LuAuSi in P63mc, no spin by r2SCAN meta-GGA → compression modulus 112 GPa
CaSO$_4$·2H$_2$O in C2/c by the RPA on the volume (on PBEsol's orbitals) → RPA equilibrium volume 10.29 Å3/atom; vs experiment: volume = 10.31 Å³/atom (293 K, diffraction)
Cr2VO5 in Cc by r2SCAN meta-GGA → theoretical VBM–CBM gap 0.33 eV
AuPt in P4/mmm by r2SCAN meta-GGA → maximum on-site magnetic moment 0.40 μB, magnetisation μ$_{0M}$ 0.00 T, absolute DOS spin polarization at E$_F$ 0.0 %, energy gain of the FM state over the most stable alternative spin configuration -0.3 meV per magnetic atom
AgAuGa2O4 in R-3m by HSE06 hybrid DFT → net magnetic moment μ 0.00 μ_B/atom
IrNi$_3$Ge$_3$Sb in Pm by r2SCAN meta-GGA → theoretical VBM–CBM gap 0.00 eV
BiRu$_2$Np$_3$ in P4/mmm by DFT (PBE) → formation enthalpy 0.03 eV/atom
RuTeSe in Pmn2$_1$ by HSE06 hybrid DFT → theoretical VBM–CBM gap 1.29 eV
InSbO$_2$ in Imma by HSE06+D3 → net magnetic moment μ 0.00 μ_B/atom
AuTlF$_2$ in I4/mcm by r2SCAN meta-GGA → volume 19.3 Å3/atom
CuMnNdGe$_2$ in P4$_2$/mmc by r2SCAN meta-GGA (remark: 4f moments left out) → net magnetic moment μ 0.74 μ_B/atom
Mn$_2$Li$_2$OS$_2$ in I4/mmm by r2SCAN+rVV10 → volume 14.9 Å3/atom